Calculations on Sn2GeSiO8 (C2, no. 5) (under biaxial strain of +1.5% in the (100) plane) with revTPSS yield a calculated E_gap of 2.91 eV.

Calculations on Cs2Sn2Cl5Br (Cmmm, no. 65) with AM05 yield a calculated E_gap of 0.51 eV.

With r²SCAN, we obtain for HfZrNi2Si4 (Pm, no. 6) (under biaxial strain of +1.5% in the (001) plane) a calculated E_gap of 0.00 eV.

Calculations on In4Se3S (R3m, no. 160) (under biaxial strain of -1.6% in the (0001) plane) with HSE06 yield a calculated E_gap of 1.08 eV.

Calculations on HfMoN2 (P-6m2, no. 187) (sheared by +1.5% between the [11-20] and [0001] axes) with r²SCAN yield a calculated E_gap of 0.00 eV.

With HSE06, we obtain for YAl4BN6 (P3m1, no. 156) a calculated E_gap of 3.07 eV.

Calculations on In3Ga (Cmmm, no. 65) (under biaxial strain of -1.5% in the (100) plane) with PBE yield a calculated E_gap of 0.00 eV.

Calculations on CoGe (P-3m1) with PBE yield a calculated E_gap of 0.00 eV. In experiments on CoGe (P213), the band gap is 0 eV (metallic, no gap).

With revTPSS, we obtain for ZrNbCSi (R3m) a calculated E_gap of 0.00 eV.

With PBE0@PBE, we obtain for In2GaAlO6 (R3, no. 146) (sheared by +4.5% between the [11-20] and [1-100] axes) a calculated E_gap of 4.44 eV.

With PBE, we obtain for LiMnO2 (P-1, no. 2) a calculated E_gap of 1.22 eV.

With MS2, we obtain for GeSi2N4 (Pm, no. 6) (at 5 GPa) a calculated E_gap of 4.14 eV.

Calculations on a sheet of BAs with HSE06 yield a calculated E_gap of 1.16 eV.

Calculations on Sn6Ge2SSe5Te2 (Pm) with PW91 yield a calculated E_gap of 0.79 eV.

Calculations on InAl2P3 (P3m1, no. 156) (in the InAl2As3 lattice) with PBE0@PBE yield a calculated E_gap of 2.82 eV.

Calculations on GeSi5C6 (P3m1, no. 156) with GW (G0W0 from PBEsol) yield a calculated E_gap of 2.48 eV.

With LAK, we obtain for Ba2ZrTiO6 (P4/mmm, no. 123) (+0.8% uniaxial strain parallel to [110]) a calculated E_gap of 2.34 eV. In the lab, unstrained Ba2ZrTiO6 (alloy, Pm-3m) shows a band gap of 3.3 eV (diffuse reflectance).

Calculations on KAgH2O2 (Pm, no. 6) with PBE+D3(BJ) yield a calculated E_gap of 1.12 eV.

With PW91, we obtain for Ge3Si (P63mc, no. 186) (sheared by +4.5% between the [0001] and [1-100] axes) (remark: doubtful: so small a gap may close between the k-points) a calculated E_gap of 0.06 eV.

With PBEsol, we obtain for Mn2Fe2Co10NiPd (I4/mmm, no. 139) (under biaxial strain of +2% in the (001) plane) a calculated E_gap of 0.00 eV.

With r²SCAN, we obtain for GaS (R3m, no. 160) a calculated E_gap of 1.81 eV. As measured, GaS (3-layer polytype, R3m) has a band gap of 2.53 eV (nanostructure, optical).

With PW91, we obtain for MnFeNi6 (P4/mmm, no. 123) (under biaxial strain of +1.2% in the (110) plane) a calculated E_gap of 0.00 eV.

Calculations on rhombohedral KNbO3 (R3m) (-2% uniaxial strain along [11-20]) with HSE06@PBE yield a calculated E_gap of 3.71 eV.

Calculations on C40 NbSi2 (+3% uniaxial strain parallel to [1-100]) with revPBE yield a calculated E_gap of 0.00 eV. As measured, unstrained NbSi2 (P6222) has a band gap of 0 eV (a metal, no gap).